r2SCAN predicts that Cr7N (space group P-1) (no spin) has a volume of 10.8 Å3/atom.
r2SCAN gives In5Si2 (space group P4/mmm) a volume of 28.1 Å3/atom.
r2SCAN+rVV10 predicts that Zr2CO6 (space group P-1) has a volume of 12.4 Å3/atom.
r2SCAN+D4 gives W26S53 (space group P1) a volume of 19.1 Å3/atom.
r2SCAN+rVV10 predicts that La2GeS (space group R-3m) has a volume of 28.2 Å3/atom.
PBEsol gives Mn2B5 (space group C2/m) a volume of 7.4 Å3/atom.
r2SCAN+rVV10 predicts that Rh2NiSb3 (space group P21/m) (NSP calculation) has a volume of 18.3 Å3/atom.
r2SCAN+rVV10 predicts that Hf2Te5 (space group P21/m) has a volume of 30.6 Å3/atom.
r2SCAN gives MoSr2OS3 (space group P1) a volume of 22.4 Å3/atom.
r2SCAN gives Li4Pt9H27 (space group P6/mmm) a volume of 10.1 Å3/atom.
r2SCAN predicts that Sn5Cr3Y2 (space group Cmcm) has a volume of 22.4 Å3/atom.
r2SCAN predicts that Cu4Ti3Ca3 (space group Pmmn) has a volume of 20.9 Å3/atom.
r2SCAN gives RuFeMgCuO6 (space group P1) a volume of 10.3 Å3/atom.
r2SCAN+rVV10 gives CaBr2F8 (space group I422) a volume of 15.2 Å3/atom.
r2SCAN predicts that B1 LaN has a volume of 18.7 Å3/atom. Experimentally, LaN (Fm-3m) has a volume of 18.62 Å³/atom (diffraction).
PBEsol predicts that Mn2GeC (space group P63/mmc) has a volume of 10.7 Å3/atom.
r2SCANh gives MgCaTe2 (space group R-3m) a volume of 29.2 Å3/atom.
r2SCAN+rVV10 predicts that Mg4Si2O7(OH)2·H2O (space group Imm2) has a volume of 11.4 Å3/atom.
r2SCAN gives Bi10PdCoLa10 (space group P-4) a volume of 34.5 Å3/atom.
r2SCAN gives ScTl2KF6 (space group Fm-3m) a volume of 18.2 Å3/atom.
r2SCAN gives Cs2EuO2 (space group P-1) a volume of 35.4 Å3/atom.
r2SCAN gives NbLi3O4 (space group C2/m) a volume of 9.3 Å3/atom. In the lab, NbLi3O4 (I23) shows a volume of 9.36 Å³/atom (diffraction).
r2SCAN+rVV10 predicts that AgBi2SbO6 (space group Pm) has a volume of 14.4 Å3/atom.
r2SCAN predicts that BaAuGaSe3 (space group P4/n) has a volume of 27.4 Å3/atom.
HSE06 predicts that V2ScO6 (space group Cm) has a volume of 13.6 Å3/atom.
r2SCAN predicts that Ni9Ge (space group P4/m) has a volume of 10.7 Å3/atom.
r2SCAN gives TiBa2SiP4 (space group Fddd) a volume of 26.3 Å3/atom.
r2SCAN gives TaInTl2S5 (space group P-1) a volume of 29.9 Å3/atom.
r2SCAN predicts that InRuCaGe2 (space group C2/m) has a volume of 20.8 Å3/atom.
r2SCAN+rVV10 gives Sc2GeSe5 (space group P-1) a volume of 24.5 Å3/atom.
r2SCAN+rVV10 predicts that TiAg5S4 (space group P-1) has a volume of 19.2 Å3/atom.
r2SCAN+rVV10 predicts that KP3I4 (space group P-1) has a volume of 34.7 Å3/atom.